DFT results

Si₆C₅Ge (Cm), neutral antisite Si on the C sublattice (site 5 of 5), periodic cell with 24 atoms / PBE / near-Fermi-level density of states (DOS, window half-width ≈ 0.4 eV): 0.090 states/eV per atom
tetragonal NiZn, Fe on the Ni site, 25% Fe-doped / PBEsol / near-Fermi-level density of states (DOS, window half-width ≈ 0.4 eV): 0.709 states/eV per atom / spin polarization around the Fermi energy: -49.65 % / net magnetic moment of the simulation cell (spin only): 2.078 μB / largest atomic spin magnetic moment: 2.001 μB
Co (Fm-3m) / RPBE / near-Fermi-level density of states (DOS, window half-width ≈ 0.4 eV): 1.113 states/eV per atom / spin polarization around the Fermi energy: -63.58 % / largest atomic spin magnetic moment: 1.646 μB; vs observed: Co (cubic close-packed (fcc), nanocrystalline, Fm-3m): ordered moment = 1.8 μB (film, 21.6 nm, for Co, 300 K, SQUID magnetometry)
MgSiTe₃ (R3m), Bi on the Si site, 1 in every 7 substituted / r2SCAN / near-Fermi-level density of states (DOS, window half-width ≈ 0.4 eV): 0.530 states/eV per atom
LaIr₃ (R3̄m) / r2SCAN / near-Fermi-level density of states (DOS, window half-width ≈ 0.4 eV): 0.821 states/eV per atom
Cu2Al3 (P-3m1), Au substituting for Cu, 1 in 12 / WC / near-Fermi-level density of states (DOS, window half-width ≈ 0.4 eV): 0.269 states/eV per atom
LaHg (P4/mmm), at a (001) biaxial strain of +3% / PBEsol / near-Fermi-level density of states (DOS, window half-width ≈ 0.4 eV): 1.146 states/eV per atom
TiNbAl₆ (C2/m), neutral missing Al atom (next to 8 Al, 3 Nb and 1 Ti), periodic cell with 24 atoms / r2SCAN+rVV10 / near-Fermi-level density of states (DOS, window half-width ≈ 0.4 eV): 0.466 states/eV per atom